Computed values

Within DFT (r2SCAN), Be2SiC2 in P4_2/nmc is found to have a density of 2.84 g/cm³, an energy above competing phases of 187 meV/atom and a cohesive energy of 5.61 eV/atom.
Within DFT (r2SCAN), a NaBaSnTaO6(100) slab in P4/nmm is found to have an ionization energy of 5.2 eV.
Within DFT (r2SCAN), CsRb5BaBi4Zr4O18 in P2/m is found to have a shear modulus of 28 GPa and a Young's modulus of 67 GPa.
LaSc4O6 in Cmcm was studied in DFT (r2SCAN), where its volume equals 12 Å³/atom.
Within r2SCAN+rVV10, Hg2CdTeS2 in Cc is found to have a density of 6.92 g/cm³, an energy above competing phases of 55 meV/atom and a cohesive energy of 2.24 eV/atom.
Within DFT (r2SCAN), the (10-13) surface of SmPd2Pb in P63/mmc is found to have a surface energy of 1.1 J/m2.
Lu3MgAs3Te in P4/nmm was studied in r2SCAN+rVV10, where its density equals 7.98 g/cm³, its energy above competing phases equals 26 meV/atom, its cohesive energy equals 4.91 eV/atom and its states at Fermi level equals 0.06 per eV per atom.
Within hybrid DFT (HSE06), Ac2S3 in Pnma is found to have a calculated least direct gap of 1.98 eV and a calculated band gap with spin-orbit coupling of 1.94 eV.
Mo3Ni11C2 in Cmmm was studied in DFT (r2SCAN), where its formation energy equals 0.1 eV/atom.
Within DFT (r2SCAN), BeAl2O4 in P-3m1 is found to have a formation energy of -3.2 eV/atom. In experiments on BeAl2O4 (Pnma), the formation enthalpy is -2301 kJ/mol (298 K, Kubaschewski's thermochemical tables).
a WRuPd(0001) slab in R-3m was studied in RPBE, where its adsorption energy of H by RPBE equals 0.12 eV, its adsorption energy of CO by RPBE equals -0.78 eV and its adsorption energy of H less that of CO by RPBE equals 0.90 eV.
Within DFT (r2SCAN), a Pd5AgAu3In(115) slab in P4/nmm is found to have a surface energy of 1.2 J/m2.
Within HSE06, as a correction to r2SCAN+rVV10, a Li4HgCdSn2S8(010) slab in P1 is found to have an ionisation energy by HSE06 at the most stable face of 6.83 eV and an electron affinity by HSE06 of 3.84 eV.
Within RPBE, a VCoP(11-21) slab in P-62m is found to have an adsorption energy of N by RPBE of -1.38 eV.
Within DFT (r2SCAN), a Th3As5S(001) slab in C2/m (remark: on (001), O next to Th, H to As and Th) is found to have a barrier to splitting adsorbed H2O in r2SCAN of 0.72 eV and a transition-state energy for splitting H2O in r2SCAN of -0.1 eV.
Within DFT (r2SCAN), Ag2CdGeS4 in Pna2_1 is found to have a formation energy of -0.4 eV/atom.